compound & space group & system & experiment & functional & V/N [Å^3/atom] \\
\hline
LiPt2InF8 & I422 & - & - & MACE-MPA-0 (machine-learned potential) & 13.5 \\
PtCoO2 & R-3m & - & - & SevenNet-0 (machine-learned potential) & 10.6 \\
stannite Cu2ZnGeS4 & I-42m & - & - & PBEsol & 18.2 \\
TaZrN2 & P3m1 & at 6 GPa & - & optB88-vdW & 13.8 \\
monoclinic Mg$_3$O$_4$Zn & C2/m, No. 12 & - & - & PBE & 9.7 \\
FePt & R-3m & - & FePt (P4/mmm): volume 13.70 Å³/atom (diffraction) & PBEsol & 13.5 \\
orthorhombic BaO$_2$STi & Pmm2, No. 25 & - & - & PBEsol & 17.3 \\
tetragonal CCo$_3$Fe$_3$Ga$_2$ & P4mm, No. 99 & biaxially strained by +0.5% in the (001) plane & - & PBE & 11.3 \\